Calculated properties

* Pt$_{6}$PdNiGe$_{4}$ (space group No. 6): DFT (PBEsol) (remark: doubtful: it relaxed to a cell whose proportions differ from the given one's by over 8%) longitudinal speed of sound in a polycrystal 4.021 km/s, transverse speed of sound in a polycrystal 1.632 km/s, elastic Debye temperature 223.3 K
* RhSrBaGe (space group No. 160): PET-MAD-S 1.6 (machine-learned potential) lowest optical phonon at the zone centre (negative if imaginary) 62.35 cm⁻¹
* Cu$_{4}$Au (space group No. 71): EAM (force field) volume 12.6 Å³/atom
* CuInGeO4 (space group Cc), Cr substituting for Ge, 1 in 4: vdW-DF2 calculated widest gap near the Fermi level 0.299 eV, calculated gap between filled and empty levels 0.299 eV
* Au$_{2}$Rh$_{6}$Ti (space group No. 71): DFT (r2SCAN) density of states within about 0.4 eV of the Fermi level 1.064 states/eV per atom
* cubic perovskite NbBaO$_{3}$, antimony at the niobium position (Sb$_{Nb}$), on 1 of 8 sublattice sites: PET-OMat-S (machine-learned potential) substitution energy 4.59 eV
* Bi$_{6}$Sb$_{6}$O$_{6}$AsS$_{11}$ (space group No. 35): r2SCAN+D4 (remark: doubtful) largest spin moment on one atom 0.048 μB
* Ta$_{2}$Y$_{2}$C$_{3}$ (space group No. 12), (001) surface plane, 16.3-Å-thick slab: r2SCAN+D3(BJ) (remark: doubtful: it includes the strain energy of another functional's geometry) surface energy 2.16 J/m2
* AlNi$_{4}$Y$_{2}$Ge$_{3}$ (space group No. 115): r2SCAN+rVV10 density of states within about 0.4 eV of the Fermi level 0.573 states/eV per atom
* Al$_{3}$Fe$_{4}$, (001) thin film, around 10 Å thick, {100} surface in the parent cubic setting, substitutional Si on the outermost Al sites: HISS density of states within about 0.2 eV of the Fermi level 0.219 states/eV per atom, spin polarisation near the Fermi level 45.98 %, largest spin moment on one atom 2.958 μB
* Ga$_{3}$AgBa (space group No. 107), (100) surface plane, 9.0-Å-thick slab: hybrid DFT (HSE06) calculated band gap 0.00 eV
* In$_{2}$SrBa$_{2}$As$_{4}$ (space group No. 12): hybrid DFT (HSE06) formation energy -0.99 eV/atom
* Cr$_{5}$V (space group No. 65), (010) surface plane, 6.0-Å-thick slab: vdW-DF3-opt1 density of states within about 0.2 eV of the Fermi level 1.258 states/eV per atom
* Ga$_{8}$TeSe$_{5}$S$_{2}$ (space group No. 1), neutral gallium vacancy (V$_{Ga}$) (site 3 of 8), 32 atoms/cell: r2SCAN+D3(BJ) (remark: doubtful: the moment doesn't fit the electron count, so bands are partly filled on this k-mesh) net spin moment of the cell 0.778 μB, largest spin moment on one atom 0.178 μB
* anti-CdI2-type Ti2O (space group P-3m1), Mn substituting for Ti, 1 in 18: DFT (r2SCAN) density of states within about 0.4 eV of the Fermi level 0.412 states/eV per atom, spin polarisation near the Fermi level 16.99 %, net spin moment of the cell 3.795 μB, largest spin moment on one atom 3.722 μB
* SrZrSe$_{3}$ (strontium zirconium selenide) (space group No. 62), (010) surface plane, 3.9-Å-thick slab: vdW-DF-cx (remark: doubtful: it includes the strain energy of another functional's geometry) surface energy 0.57 J/m2
* MgSO4 (space group Pmn21), neutral O vacancy (site 3 of 3), 24-atom cell, from the pure elements: SevenNet-l3i5 (machine-learned potential) formation energy 3.18 eV
* CrMo$_{2}$VN$_{4}$ (space group No. 156), neutral vanadium vacancy (Vac$_{V}$), vs. pure elements, 32 atoms/cell: DFT (PBEsol) (remark: doubtful: the cells may differ in a second way, such as a distortion that only some of them made, so their differences needn't come from the stated change) formation energy 4.27 eV
* BiKSSe (space group No. 160), (11$\bar{2}$0) surface plane, 6.2-Å-thick slab: PET-OMAD-S+D3(BJ) (machine-learned potential) surface energy 0.81 J/m2
* NaO (sodium peroxide) (space group No. 64): r2SCAN+D3(BJ)-ATM volume 12.5 Å³/atom; vs measured: NaO (P-62m): volume 12.48 Å³/atom (diffraction)
* Sn$_{2}$Ni (space group No. 225), neutral interstitial hydrogen (H$_{i}$), 24-atom simulation cell, Sn-rich chemical potentials: OFR2 (remark: doubtful: it includes the strain energy of another functional's geometry) formation energy 0.96 eV
* CuPdPtHf (space group No. 119): hybrid DFT (HSE06) (remark: doubtful: it includes the strain energy of another functional's geometry) formation energy -0.89 eV/atom
* ordered Ga$_{0.5}$Al$_{0.5}$N (space group No. 33), (100) surface plane, 8.2-Å-thick slab: DFT (PBEsol) surface energy 2.02 J/m2
* Ir$_{6}$Ta$_{7}$ (space group No. 166), (10$\bar{1}$1) surface plane, 13.4-Å-thick slab: DFT (r2SCAN) mean distance to the nearest neighbour 2.640 Å, distance between the film's outermost nuclei 12.77 Å, shortest distance between two atoms 2.546 Å